DFT results

[MACE-MPA-0 (a learned potential that was trained on PBE), at its own relaxed structure and not DFT's] rock-salt ZrC: volume per atom = 13.2 A^3/atom [experiment: volume 12.98 Å³/atom (298 K, diffraction)]
[LDA] BaHgS2 (Pmc21, No. 26): volume per atom = 26.1 A^3/atom [experiment: volume 27.86 Å³/atom (296 K, diffraction)]
[SCAN] matlockite-type BaClF: volume per atom = 23.2 A^3/atom [experiment: volume 23.25 Å³/atom (diffraction)]
[PBE+D3] Mg3Al2Si3O12 (Ia-3d): volume per atom = 9.5 A^3/atom [experiment: volume 9.40 Å³/atom (diffraction)]
[r2SCAN+rVV10] KGaSnSe4 (I222): volume per atom = 30.3 A^3/atom
[B3LYP] monoclinic HfO2 (P21/c): volume per atom = 11.9 A^3/atom [experiment: volume 11.53 Å³/atom (diffraction)]
[r2SCAN+D3] UAs2 (P4/nmm, No. 129): volume per atom = 21.4 A^3/atom [experiment: volume 21.15 Å³/atom (diffraction)]
[HSEsol] BaMn2Sb2 (I4/mmm): volume per atom = 27.8 A^3/atom
[PET-OMATPES (a learned potential that was trained on r2SCAN), at its own relaxed structure and not DFT's] Heusler Co2TiSi: volume per atom = 11.7 A^3/atom
[r2SCAN+rVV10] BiVO2(SeO3)2 (P21/c, No. 14): volume per atom = 13.5 A^3/atom [experiment: volume 13.71 Å³/atom (293 K, diffraction)]
[r2SCAN] TlTaS3 (Pnma, No. 62): volume per atom = 23.8 A^3/atom [experiment: volume 22.97 Å³/atom (diffraction)]
[PBEsol] K2B4O7 (P-1, No. 2): volume per atom = 12.0 A^3/atom [experiment: volume 11.92 Å³/atom (diffraction)]
[optB88-vdW] WOCl4 (I4, No. 79): volume per atom = 23.3 A^3/atom [experiment: volume 23.94 Å³/atom (diffraction)]
[HSE06] ThO2 (Fm-3m, No. 225): volume per atom = 14.5 A^3/atom [experiment: volume 14.57 Å³/atom (diffraction)]
[MS2] tetragonal Mn2Sb: volume per atom = 16.3 A^3/atom [experiment: volume 18.17 Å³/atom (diffraction)]
[PBE0] FeSi-type CrSi: volume per atom = 12.6 A^3/atom [experiment: volume 12.33 Å³/atom (diffraction)]
[BLYP] CuAlTe2 (I-42d): volume per atom = 29.8 A^3/atom
[BEEF-vdW] orthorhombic CaCl2 (Pnnm, No. 58): volume per atom = 29.5 A^3/atom [experiment: volume 28.09 Å³/atom (diffraction)]
[r2SCAN+D4] B1 RbCl: volume per atom = 35.8 A^3/atom [experiment: volume 35.60 Å³/atom (diffraction)]
[r2SCANh] YNi2B2C (I4/mmm): volume per atom = 10.7 A^3/atom
[B3LYP] CsSnI3 (Pnma, No. 62) (remark: it relaxed far from the starting structure): volume per atom = 51.2 A^3/atom [experiment: volume 43.59 Å³/atom (300 K, diffraction)]
[r2SCAN] Co2VGa (Fm-3m, No. 225): volume per atom = 11.5 A^3/atom [experiment: volume 12.08 Å³/atom (diffraction)]
[r2SCAN+rVV10] rhombohedral Zn2GeO4: volume per atom = 13.2 A^3/atom [experiment: volume 13.41 Å³/atom (diffraction)]
[HSE06] phenakite-type Li2BeF4: volume per atom = 10.9 A^3/atom [experiment: volume 10.82 Å³/atom (diffraction)]
[HSE06+D3] tetragonal zircon BiVO4: volume per atom = 13.9 A^3/atom [experiment: volume 14.63 Å³/atom (diffraction)]
[r2SCAN+rVV10] KIn(TeO3)2 (Pnma): volume per atom = 15.6 A^3/atom [experiment: volume 16.01 Å³/atom (298 K, diffraction)]
[rev-vdW-DF2] delafossite CuGaO2 (R-3m): volume per atom = 11.2 A^3/atom [experiment: volume 11.32 Å³/atom (diffraction)]
[LAK] KSb (P21/c): volume per atom = 39.6 A^3/atom [experiment: volume 37.39 Å³/atom (diffraction)]
[vdW-DF-cx] NaCl-type RbI: volume per atom = 49.4 A^3/atom [experiment: volume 49.47 Å³/atom (diffraction)]
[revPBE] half-Heusler HfPdSn: volume per atom = 21.8 A^3/atom [experiment: volume 20.83 Å³/atom (diffraction)]
[PBE0] MgGa2S4 (C2/c, No. 15): volume per atom = 21.2 A^3/atom [experiment: volume 20.81 Å³/atom (diffraction)]
[HSEsol] hexagonal perovskite Ba5Nb4O15: volume per atom = 13.9 A^3/atom [experiment: volume 14.28 Å³/atom (298 K, diffraction)]